| Formula | Symmetry | System | Method | Result | experimental value |
|---|---|---|---|---|---|
| ordered Zr0.75Ti0.25Se2 | Cmmm | +1.5% [010] uniaxial strain | HSE06 | lattice constant a 8.995 Å; unit cell dimension b 9.167 Å; length of lattice vector c 7.497 Å; ρ 5.122 g/cm3; mean distance to the closest neighbouring atom 2.570 Å; minimum first-shell coordination distance d_min of Ti 2.490 Å | - |
| FeMnO7Sr3 | I4mm | - | r2SCAN | lattice constant a 3.827 Å; length of lattice vector c 19.96 Å; ρ 5.516 g/cm3; mean distance to the closest neighbouring atom 2.068 Å | - |
| P4W | C2/c | - | r2SCAN | lattice constant a 5.326 Å; unit cell dimension b 11.14 Å; length of lattice vector c 5.877 Å; ρ 6.278 g/cm3; mean distance to the closest neighbouring atom 2.243 Å; lattice parameter β (conventional cell) 111.0 ° | - |
| guanajuatite (dibismuth triselenide) | - | +1.5% [010] uniaxial strain | r2SCAN | lattice constant a 12.27 Å; unit cell dimension b 4.198 Å; length of lattice vector c 11.58 Å; ρ 7.295 g/cm3; mean distance to the closest neighbouring atom 2.772 Å; minimum first-shell coordination distance d_min of Se 2.712 Å | Bi2Se3 (Pnma): a = 11.83, b = 4.09, c = 11.62 Å (diffraction, on the paper's own axes); unstrained Bi2Se3 (R-3m): density 7.7 g/cm³ (293 K) |
| CrIr5V4 | P4/mmm | - | r2SCAN | lattice constant a 2.719 Å; length of lattice vector c 18.30 Å; ρ 14.93 g/cm3; mean distance to the closest neighbouring atom 2.644 Å | - |
| Ga3Al2P2Sb3 | I-4m2 | - | HSE06 | lattice constant a 4.154 Å; length of lattice vector c 29.35 Å; ρ 4.527 g/cm3; mean distance to the closest neighbouring atom 2.508 Å; minimum first-shell coordination distance d_min of Al 2.434 Å; maximum first-shell Al–neighbour separation r_max 2.624 Å | - |
| TaNbAu6Zn4 | P4/mmm | at 10 GPa | r2SCAN | lattice constant a 2.909 Å; length of lattice vector c 43.59 Å; ρ 15.46 g/cm3; mean distance to the closest neighbouring atom 2.718 Å; minimum first-shell coordination distance d_min of Au 2.688 Å; maximum first-shell Au–neighbour separation r_max 2.909 Å | - |
| InN | P42/mnm | -1.5% biaxial strain in the (001) plane | HSE06 | lattice constant a 5.963 Å; length of lattice vector c 3.582 Å; ρ 6.718 g/cm3; mean distance to the closest neighbouring atom 2.120 Å; minimum first-shell coordination distance d_min of In 2.120 Å; maximum first-shell In–neighbour separation r_max 2.180 Å | unstrained InN (wurtzite, P63mc): density 6810 kg/m³, or 6.81 g/cm³ (300 K) |
| Bi2GeO5 | Cmc21 | - | r2SCAN | lattice constant a 15.73 Å; unit cell dimension b 5.521 Å; length of lattice vector c 5.399 Å; ρ 8.081 g/cm3; mean distance to the closest neighbouring atom 1.962 Å | a = 15.667, b = 5.493, c = 5.376 Å (diffraction, on the paper's own axes) |
| Eu3Ir4Zn7 | Immm | - | PBE+U | lattice constant a 4.320 Å; unit cell dimension b 10.02 Å; length of lattice vector c 13.18 Å | - |
| ordered Ta0.25Nb0.75As0.5P0.5 | Cm | ε_biax = +1.5% in the (001) plane | r2SCAN | lattice constant a 12.25 Å; unit cell dimension b 3.443 Å; length of lattice vector c 6.723 Å; ρ 8.201 g/cm3; mean distance to the closest neighbouring atom 2.566 Å; minimum first-shell coordination distance d_min of P 2.532 Å | - |
| Ruddlesden-Popper Sr2TiO4 | I4/mmm | +1.5% uniaxial strain along [110] | PBEsol | lattice constant a 3.898 Å; length of lattice vector c 12.47 Å; ρ 5.030 g/cm3; mean distance to the closest neighbouring atom 2.101 Å; minimum first-shell coordination distance d_min of Sr 2.454 Å; maximum first-shell Sr–neighbour separation r_max 2.787 Å | unstrained Sr2TiO4 (I4/mmm): density 4.7 g/cm³; unstrained Sr2TiO4 (tetragonal layered perovskite, I4/mmm): a = 3.879, c = 12.593 Å (powder, from SrCO3 + TiO2, annealed 1100 C, X-ray diffraction) |
| CoNi2PtSi5 | Imm2 | ε_biax = +3% in the (001) plane | r2SCAN | lattice constant a 3.892 Å; unit cell dimension b 3.902 Å; length of lattice vector c 16.06 Å; ρ 6.970 g/cm3; mean distance to the closest neighbouring atom 2.315 Å; minimum first-shell coordination distance d_min of Pt 2.480 Å | - |
| MoS8SrW5 | P1 | - | r2SCAN | lattice constant a 6.563 Å; unit cell dimension b 6.635 Å; length of lattice vector c 6.678 Å; ρ 7.765 g/cm3; mean distance to the closest neighbouring atom 2.451 Å; minimum first-shell coordination distance d_min of Sr 2.851 Å | - |
| Hf4MoSi3 | I4/mcm | ε_biax = -0.8% in the (110) plane | r2SCAN | lattice constant a 10.27 Å; length of lattice vector c 5.146 Å; ρ 10.94 g/cm3; mean distance to the closest neighbouring atom 2.648 Å; minimum first-shell coordination distance d_min of Hf 2.707 Å; maximum first-shell Hf–neighbour separation r_max 3.399 Å | - |
| zinc tin nitride | R3m | initial space group R3m | r²SCAN+D3(BJ) | lattice constant a 3.380 Å; length of lattice vector c 16.36 Å; ρ 6.527 g/cm3; mean distance to the closest neighbouring atom 2.037 Å; minimum Sn–neighbor distance d_min 2.013 Å | - |
| Al5CuNi4 | P3m1 | P = 2 GPa | r2SCAN | lattice constant a 2.703 Å; length of lattice vector c 19.76 Å; ρ 5.753 g/cm3; mean distance to the closest neighbouring atom 2.431 Å; average of the 12 shortest interatomic distances from the Cu site 2.613 Å | - |
| VCo2Ge | Fm-3m | - | PBEsol | lattice constant a 5.692 Å; ρ 8.696 g/cm3; mean distance to the closest neighbouring atom 2.465 Å | - |
| ordered GaTe0.5Se0.5 | P63mc | ε_biax = -0.8% in the (0001) plane | r²SCAN+D3(BJ) | lattice constant a 3.886 Å; ρ 5.301 g/cm3; mean distance to the closest neighbouring atom 2.490 Å; minimum first-shell coordination distance d_min of Te 2.611 Å; maximum first-shell Te–neighbour separation r_max 2.611 Å; strain perpendicular to the (0001) plane 0.328 % | - |
| LaPdSi2 | Cmcm | - | r2SCAN | lattice constant a 4.350 Å; unit cell dimension b 17.09 Å; length of lattice vector c 4.240 Å; ρ 6.354 g/cm3; mean distance to the closest neighbouring atom 2.644 Å; minimum first-shell coordination distance d_min of Si 2.440 Å | - |
| MnSb2Sr | P4/nmm | - | r2SCAN | lattice constant a 4.406 Å; length of lattice vector c 11.70 Å; ρ 5.643 g/cm3; mean distance to the closest neighbouring atom 3.018 Å; minimum first-shell coordination distance d_min of Sr 3.435 Å; maximum first-shell Sr–neighbour separation r_max 3.898 Å | - |
| CSi4Sn | P3m1 | - | r²SCAN+rVV10 | lattice constant a 3.404 Å; length of lattice vector c 21.63 Å; ρ 3.720 g/cm3; mean distance to the closest neighbouring atom 2.179 Å; minimum first-shell coordination distance d_min of Sn 2.327 Å; maximum first-shell Sn–neighbour separation r_max 2.657 Å | - |
| As2Ba3Sb | P-62m | - | HSE06 | lattice constant a 8.968 Å; length of lattice vector c 6.632 Å; ρ 4.914 g/cm3; mean distance to the closest neighbouring atom 3.027 Å; minimum first-shell coordination distance d_min of As 2.573 Å; maximum first-shell As–neighbour separation r_max 2.573 Å | - |
| WReSeS3 | - | sheet | r2SCAN | lattice constant a 3.182 Å; unit cell dimension b 5.626 Å; mean distance to the closest neighbouring atom 2.409 Å; z_max − z_min of the atomic positions 3.263 Å; minimum first-shell coordination distance d_min of Re 2.367 Å; maximum first-shell Re–neighbour separation r_max 2.538 Å | - |